ordered HfTe1.5S1.5 (space group Pm, #6) by PBE+D3(BJ) -> energy of formation -1.0 eV/atom
WNi(101) slab (space group P4/mmm, #123), 10.8 Å film by GGA-PBEsol -> density of states within about 0.2 eV of the Fermi level 0.803 states/eV per atom
MoGeSi(110) slab (space group I4mm, #107), 9.2 Å film by GGA-PBEsol -> work function 4.3 eV
AgPt3Au2 (space group C2, #5) by optB88-vdW (remark: doubtful: it includes the strain energy of another functional's geometry) -> energy of formation 0.0 eV/atom
In2GaB3N6 (space group P-6) by rev-vdW-DF2 -> volume 13 Å³/atom
GeHfSiN4 (space group P2_1/m, #11) by GGA-PBE -> calculated band gap 2.2 eV
1T-PtSe2 (space group P-3m1), sheet, 4 layers by GGA-PBE (remark: doubtful) -> density of states within about 0.2 eV of the Fermi level 0.170 states/eV per atom
PbWS4(001) slab (space group I4_1/a, #88), 15.5 Å film by r²SCAN (remark: doubtful: it includes the strain energy of another functional's geometry) -> surface energy 0.1 J/m2
hydrophilite (CaCl2), Te_Cl defect, 1 in 16 by HSE06@PBE -> calculated widest gap near the Fermi level 3.257 eV, calculated gap between filled and empty levels 1.707 eV, net spin moment of the cell 1 μB, largest spin moment on one atom 0.362 μB; vs experiment: undoped CaCl2 (Pnnm): band gap = 10.5 eV (single crystal, XPS and quantum yield)
Fe2PtPd(110) slab (space group Pmmm, #47), 8.7 Å film by GGA-PBEsol -> density of states within about 0.2 eV of the Fermi level 0.917 states/eV per atom, spin polarisation near the Fermi level -61.51 %, largest spin moment on one atom 3.006 μB
ordered Zr0.5Ti0.5Si2 (space group F222, #22), V_Si⁰ defect (next to 9 Si, 3 Ti and 2 Zr), 36-atom cell, from the pure elements by SevenNet-0 (machine-learned potential) -> defect formation energy 1.3 eV
beta-LiAsSe2 by r²SCAN -> volume 23 Å³/atom; vs experiment: volume = 21.74 Å³/atom (100 K, diffraction)
InAlPSb (space group P3m1), (11-20) surface, 4.3 Å film by PET-OMat-S (machine-learned potential) -> surface energy 0.3 J/m2
InBi(100) slab (space group P4/nmm, #129), 9.9 Å film by GGA-PBEsol -> density of states within about 0.2 eV of the Fermi level 0.415 states/eV per atom
Sb2Te3 (space group R-3m, #166), sheet, 2 layers by PBE+D3(BJ) -> ionization energy 4.7 eV
GeSi3 (space group P3m1), neutral Ge vacancy (next to 1 Ge and 3 Si), 36-atom cell by GGA-PBE (remark: doubtful) -> net spin moment of the cell 0.317 μB, largest spin moment on one atom 0.024 μB